formula; space group; case; method; result; experiment
In3VO6; No. 148; -; derived from Berry phases for the Born charges (r2SCAN+U); largest principal value of Z*(V) 4.22 e; -
Pd25Ge9; P-3; -; r2SCAN+rVV10; average volume per atom 14.7 Å³ per atom; -
Nb2MoOs; No. 216; -; r2SCAN; bulk modulus K 258 GPa; -
LaSc2S4; No. 63; -; r2SCAN, for the best-conducting or the mean polarisation; first plasmon energy Ep (best-conducting or mean polarisation) 1.34 eV; -
As4Se5; P21; -; HSE06; calculated minimum direct band gap 1.98 eV; -
BaMnF4; No. 36; -; r2SCAN+U; "phonon frequency with the largest IR intensity 199 cm-1; IIR of the most intense line 328 km/mol per formula unit; volume-normalized sum of all IR mode intensities 14.76 km/mol per Å³; IR intensity ratio I_max/ΣI 23 %; highest zone-centre vibrational wavenumber excluding the longitudinal-optical (LO) shift 447 cm-1"; -
LaNi4Rh; No. 65; -; r2SCAN; "G 64 GPa; Young's modulus (Y) 167 GPa"; -
Na2Sn3O7; No. 62; -; r2SCAN; formation energy from the elements -1.85 eV per atom; -
PtSnS; No. 198; -; HSE06; "calculated minimum direct band gap 1.47 eV; calculated fundamental gap including spin–orbit effects 1.11 eV"; -
CaAg2; No. 74; -; r2SCAN; bulk modulus K 56 GPa; -
Zr2Si; No. 140; (321) slab; r2SCAN; surface energy 2.22 J m⁻²; -
ZrSnTe4; No. 36; -; r2SCAN+rVV10; "D_calc 6.23 g/cc; E_compound − E_competing phases 5 meV/atom; crystal binding energy relative to isolated atoms 3.89 eV per atom"; -
Sr3Ta4O12; Im-3m; -; r2SCAN; average volume per atom 13.4 Å³ per atom; -
ordered LiMg0.25Hg0.75; No. 71; (103) slab; r2SCAN; surface energy 0.68 J m⁻²; -
La2Sn2O7; No. 14; -; r2SCAN; average volume per atom 15.1 Å³ per atom; -
YTaRu2; No. 225; -; r2SCAN; bulk modulus K 190 GPa; -
LaC; P-1; -; r2SCAN; "D_calc 4.96 g/cc; E_compound − E_competing phases -10 meV/atom; crystal binding energy relative to isolated atoms 6.06 eV per atom; total DOS at the Fermi energy 0.54 per eV per atom"; -
Ca3SbN; Pm-3m; (211) surface; r2SCAN; surface energy 1.07 J m⁻²; -
Zr3O; No. 167; -; PBEsol; net spin moment 0.00 μB/atom; -
HfVO4; No. 13; -; r2SCAN+U; "calculated Kane energy parameter of the lowest vertical band-to-band transition 0.00 eV; calculated blueshift of the optical absorption onset from the electronic band gap 1.02 eV; birefringence at a wavelength of 589 nm 0.264; n(589 nm) 2.61"; -
GeVO(PO4); No. 14; -; r2SCAN+U; average volume per atom 11.7 Å³ per atom; -
Ir3Sn7; Im-3m; -; r2SCAN; average volume per atom 20.9 Å³ per atom; volume 20.45 Å³/atom (diffraction)
ilmenite CdTiO3; No. 148; -; HSE06; calculated band-gap energy 4.66 eV; CdTiO3 (R-3): band gap 4.0 eV (film, 151.04 nm, UV-Vis transmission)
Cu7In; No. 225; -; r2SCAN; "energy width of the hyperbolic regime 0.00 eV; CIE 1976 a,b chroma 17; CIE L* 86; colour coordinate a* 2; color coordinate b* 17; minimum principal-axis plasma energy ħω_p,min 8.00 eV"; -
PtS-type PtO; -; (001) slab; r2SCAN; work function 5.73 eV; -
La2Ag5Cd5; Pmmm; -; anisotropic Eliashberg theory in r2SCAN; superconducting transition temperature from anisotropic Eliashberg theory in r2SCAN, including any correction for spin-orbit coupling 0.6 K; -
Ba5Bi2O2; No. 46; -; r2SCAN, of the electrons alone, at long wavelengths; "birefringence magnitude 0.056; optical refractive index 2.738"; -
HfNbSn; No. 139; -; r2SCAN; "D_calc 10.36 g/cc; E_compound − E_competing phases -2 meV/atom; crystal binding energy relative to isolated atoms 5.70 eV per atom; total DOS at the Fermi energy 0.42 per eV per atom"; -
PdSiS3; C2/m; -; r2SCAN; calculated band-gap energy 1.88 eV; -
RbAlP; No. 194; -; r2SCAN; "D_calc 2.53 g/cc; E_compound − E_competing phases 222 meV/atom; crystal binding energy relative to isolated atoms 2.99 eV per atom; total DOS at the Fermi energy 0.14 per eV per atom"; -
Pb3CrO6; No. 36; -; r2SCAN; average volume per atom 17.3 Å³ per atom; -
Li8CaZn4; No. 139; -; PBEsol; resistivity of a square wire of width 8 nm at 300 K 13.3 uOhm cm; -